cubic SnRuThLi (space group F4̄3m) | DFT (r2SCAN) | calculated density: 9.63 g/cm3 | energy above the lowest-energy combination of other phases: 131 meV/atom | E_coh per atom: 4.71 eV/atom | electronic DOS g(EF): 1.26 per eV per atom
MgHfN2 (space group I41/amd) | r²SCAN, averaged at 300 K | average hole effective mass: 0.631 m₀
hexagonal NbKS₂ (space group P6₃/mmc) | r²SCAN+rVV10 | average volume per atom: 19.9 Å3/atom; vs observed: volume 19.65 Å³/atom (diffraction)
monoclinic Cs₂Si₂Se₅ (space group C2/c) | r²SCAN+rVV10 with independent particles and HSE06's gap, at 589 nm | birefringence at 589 nm (if below the direct band gap): 0.161 | real part of the refractive index at 589 nm (provided the direct gap exceeds the photon energy): 2.25
tetragonal Pt₄CaSi₄ (space group I422) | DFT (r2SCAN) | net magnetization: 0.00 μB per atom
LiNbO3-type TiMgO₃ | DFT (r2SCAN) | hydrostatic piezoelectric coefficient dh: 6.7 pC/N | minimum principal piezoelectric strain coefficient for a field along the polar axis: -0.4 pC/N | highest piezoelectric charge constant in shear: 37.4 pC/N | maximum thickness-shear electromechanical coupling coefficient k²: 27.2 %
MgGeN2 (space group Pmc21) | DFT (r2SCAN) | average volume per atom: 11.7 Å3/atom
monoclinic La₄BiO₉S₃H (space group Pc) | DFT (r2SCAN) | net magnetization: 0.00 μB per atom